Q: What does r²SCAN give for Nb6TaTi in #38 (in the TiTaW6 lattice)?
A: The average nearest-neighbor distance is 2.728 Å and the average Nb-site bond length (8 nearest neighbors) is 2.750 Å.

Task: estimate the GAM result for HfZrC in P3m1.
Answer: bulk modulus 137 GPa

Task: estimate the LDA result for ZnCuSr2O4 in #123 (under biaxial strain of +1% in the (001) plane).
Answer: calculated band gap 0.00 eV

Q: What does MS-PBEl give for WTi in #65?
A: The calculated band gap is 0.00 eV.

Task: estimate the PET-OMAD-S (machine-learned potential) result for LiRu2W in #225.
Answer: volume per atom 13.3 Å³/atom

Q: What does r²SCAN give for HfCo2Si2 in #139 ((100) plane strained biaxially by +3%, remaining dimensions unchanged)?
A: The electrical resistivity at 300 K is 15.9 μΩ·cm.

Q: What does N12 give for B1 AlN (under biaxial strain of -1.5% in the (111) plane)?
A: The volume per atom is 7.8 Å³/atom.
When unstrained AlN (P63mc) is measured, the volume is 10.43 Å³/atom (diffraction).

Q: What does PBEsol give for AlAgSiS4 in #82 (under biaxial strain of +1% in the (001) plane)?
A: The strain energy per atom is 0.474 meV per atom and the mean in-plane stress σ∥ (positive = tensile) is 0.354 GPa.

Q: What does HSE06 give for ZnHgMg4O6 in #164?
A: The photon energy at which the absorption coefficient reaches 10 μm⁻¹ is 3.545 eV, the power reflection coefficient at 589 nm is 10.60 %, the refractive index at a wavelength of 589 nm is 1.966, the extinction coefficient κ (λ = 589 nm) is 0.000, the refractive index at a wavelength of 193 nm is 1.982 and the extinction coefficient κ (λ = 193 nm) is 0.393.

Task: estimate the LDA (VWN) result for MgSi2 in #166.
Answer: electronic DOS in a window of about ±0.2 eV centered on the Fermi energy 0.271 states/eV per atom and average vF 8.048 10⁵ m/s

Q: What does r²SCAN give for Hg4SSeTe2 in #121 (uniaxially strained by +1.2% along [110])?
A: The strain energy per atom is 0.546 meV per atom and the axial stress under uniaxial loading (tensile positive) is 0.469 GPa.

Q: What does AK13 give for Zr2S3Se in #12?
A: The calculated band gap is 1.32 eV.

Q: What does PBEsol give for MoWNb2 in #12?
A: The Voigt-Reuss-Hill Poisson ratio ν_VRH is 0.338, the polycrystalline longitudinal sound velocity is 5.505 km/s, the polycrystalline transverse sound velocity is 2.722 km/s and the ΘD (elastic) is 358.4 K.

Task: estimate the r²SCAN result for VNbN in #129.
Answer: heat of formation -1.00 eV/atom

Task: estimate the PBEsol result for B5N4P in I-4.
Answer: orientationally averaged refractive index in the long-wavelength limit 2.416 and ne − no -0.012

Q: What does PBEsol give for SnSi7 in #8 (under biaxial strain of -1.6% in the (001) plane)?
A: The calculated band gap is 0.00 eV.

Task: estimate the PBEsol result for GaIn3P3As in #38.
Answer: lowest ω_opt(Γ) (< 0 if imaginary) 50.71 1/cm

Q: What does SG4 give for Zn2La3Si in #123?
A: The electronic DOS in a window of about ±0.2 eV centered on the Fermi energy is 0.949 states/eV per atom.

Q: What does optB86b-vdW give for AuI in Cmme?
A: The volume per atom is 32.1 Å³/atom.
Experiment gives AuI (P42/ncm) a volume of 32.48 Å³/atom (diffraction).

Q: What does r²SCAN give for K2SiGeH6 in #6 (remark: without LO-TO splitting)?
A: The highest-frequency Γ mode without LO–TO splitting is 1947 1/cm.

Q: What does r²SCAN+D3(BJ) give for CuSr6N in #12?
A: The heat of formation is -0.20 eV/atom.

Task: estimate the HISS result for In2MnV in #216.
Answer: electronic DOS in a window of about ±0.2 eV centered on the Fermi energy 0.527 states/eV per atom, spin polarization P close to the Fermi level 9.06 % and largest atomic spin magnetic moment 4.889 Bohr magnetons

Q: What does HSE06 give for ScYSb in #129?
A: The stiffness matrix element C33 is 163.8 GPa, the stiffness matrix element C44 is 43.24 GPa, the Voigt-Reuss-Hill Poisson ratio ν_VRH is 0.237, the polycrystalline longitudinal sound velocity is 5.002 km/s, the polycrystalline transverse sound velocity is 2.938 km/s and the ΘD (elastic) is 329.6 K.

Task: estimate the PET-MAD-S 1.6 (machine-learned potential) result for NaLiNb2O4 in P-6m2 (2 + 2 superlattice).
Answer: volume per atom 10.2 Å³/atom